{"compound": "Sc2S2O6ClF", "space_group": "Pm", "method": "r2SCAN meta-GGA", "mean electronic relative permittivity": 3.027, "long-wavelength refractive index (mean over directions)": 1.740}
{"compound": "Cu₂InCoSe₄", "space_group": "No. 121", "method": "OFR2", "net moment [μB per atom]": 0.28}
{"compound": "Be₄Zn₄S₇Se", "space_group": "No. 156", "method": "r2SCAN meta-GGA", "lowest optical phonon at the zone centre (negative if imaginary) [cm⁻¹]": 41.06, "mean lattice thermal conductivity at 300 K [W/(m K)]": 20.59, "lattice thermal conductivity across the c axis at 300 K [W/(m K)]": 23.69, "lattice thermal conductivity along the c axis at 300 K [W/(m K)]": 14.41, "mean lattice thermal conductivity at 300 K with a single isotope of each element [W/(m K)]": 22.24}
{"compound": "Pd₂B", "space_group": "No. 140", "method": "DFT-LDA", "volume [Å³ per atom]": 11.3, "measured": "Pd2B (Pnnm): volume 12.47 Å³/atom (diffraction)"}